Computed values

With r²SCAN+rVV10, we obtain for CuPd2F6 (Pbca, #61) a largest atom-resolved magnetic moment of 1.36 Bohr magnetons, a μ_0M of 0.00 T and an energy gain of the FM state over the most stable alternative spin configuration of -68 meV per magnetic atom. Calculations on LiZn3PN4 (P-43m, #215) with r2SCAN yield an E_form of -0.27 eV/atom. Calculations on Mn2CrSbS6 (I212121, #24) with r²SCAN+rVV10 yield an E_form of -0.72 eV/atom. Calculations on GeRuO4 (P-421m, #113) with r2SCAN yield a largest atom-resolved magnetic moment of 0.99 Bohr magnetons, a μ_0M of 0.00 T and an energy gain of the FM state over the most stable alternative spin configuration of -178 meV per magnetic atom. With r2SCAN, we obtain for TiAl3-type Pd3Tl an atomic volume of 16.5 Å³ per atom. When Pd3Tl (I4/mmm) is measured, the volume is 16.11 Å³/atom (diffraction). With r2SCAN, we obtain for SrCa3Mg2Ir2O12 (Pn-3) a mass per unit volume of 5.91 g/cm³, an energy relative to competing phases of 15 meV atom⁻¹ and a cohesive energy of 5.29 eV/atom. Calculations on CaIn2 (P63/mmc, #194) with derived from r²SCAN and from the RPA on formation and cohesion (on r²SCAN's orbitals) yield a discrepancy in energy of formation between the random-phase approximation and the exchange-correlation functional of 0.15 eV/atom. Calculations on Th2BTe (R-3m) with r²SCAN+rVV10 yield a mass per unit volume of 9.40 g/cm³, an energy relative to competing phases of -5 meV atom⁻¹, a cohesive energy of 6.23 eV/atom and a total DOS at the Fermi energy of 0.54 per eV per atom. With r²SCAN+rVV10, we obtain for Mg5CrAs4 (P21/c, #14) a mass per unit volume of 3.82 g/cm³, an energy relative to competing phases of 103 meV atom⁻¹ and a cohesive energy of 3.11 eV/atom. With r2SCAN, we obtain for LiSiBO4 (I-4) an atomic volume of 9.4 Å³ per atom. As measured, it has a volume of 9.29 Å³/atom (diffraction). With r²SCAN+rVV10, we obtain for NbCo3P2 (Ama2) a mass per unit volume of 7.88 g/cm³, an energy relative to competing phases of -4 meV atom⁻¹, a cohesive energy of 5.51 eV/atom and a total DOS at the Fermi energy of 0.24 per eV per atom. Calculations on Ta24Os5Au3 (Im-3) with r2SCAN yield a total magnetic moment per atom of 0.00 Bohr magnetons per atom. Calculations on WBC (Pnma, #62) with r2SCAN yield a K_0 of 360 GPa. With PBEsol+DMFT at 600 K with a fixed double counting, paramagnetic, we obtain for Ti2CoPd5 (Cmcm, #63) (double counting: fixed, bands: pbesol, kelvin: 600) an E_g (DMFT, paramagnetic) of 0.0 eV, a mass enhancement m*/m from DFT+DMFT of 1.68, a DMFT Sommerfeld coefficient C_el/T per formula unit of 19.0 mJ/(mol K²), a maximum single-axis long-lived local moment of the paramagnetic phase from DMFT of 0.65 Bohr magnetons and a highest DMFT-calculated instantaneous local moment along the quantization axis of 1.61 Bohr magnetons. With r²SCAN+rVV10, we obtain for a (116) slab of Ga2SnTe (I-42d, #122) a surface energy γ of 0.65 J/m2. With r2SCAN, we obtain for FeB-type HfB (Pnma) (no spin) an atomic volume of 12.9 Å³ per atom. Calculations on ordered CuIn0.5Ga0.5S2 (I-4, #82) (light: 638, lifetime: 1, gap: HSE06, bands: semilocal) with HSE06, with r²SCAN's spin-orbit correction yield a calculated absorber band gap in the cell of 1.66 eV. Calculations on Li3Mg2Ni2RuO8 (Fmm2, #42) with r²SCAN+U yield an energy gain of the FM state over the most stable alternative spin configuration of -39 meV per magnetic atom. With r²SCAN+DMFT at 600 K with a fixed double counting, we obtain for ScTaFe4Al2 (P4/mmm, #123) (double counting: fixed, bands: r2scan, kelvin: 600) a smaller of the magnetic-ion shares of the valence and conduction band edge states in DMFT, taken as 0 when no gap exists or a wide band sets it of 0.00 %. Calculations on HgSc2S4 (Fd-3m, #227) with HSE06 yield a calculated VBM–CBM gap of 1.13 eV. With r2SCAN, we obtain for CsAgF3 (I4/mcm) a mass per unit volume of 5.53 g/cm³, an energy relative to competing phases of -40 meV atom⁻¹ and a cohesive energy of 3.32 eV/atom. Calculations on MnCo2CuInSi (P4/nmm, #129) with r2SCAN (remark: the magnetic order is undecided) yield a total magnetic moment per atom of 1.03 Bohr magnetons per atom. Calculations on Mg3InN3 (P41, #76) with r2SCAN yield an atomic volume of 13.0 Å³ per atom. Calculations on CaNb3O6 (Immm, #71) with r2SCAN yield a calculated VBM–CBM gap of 0.16 eV.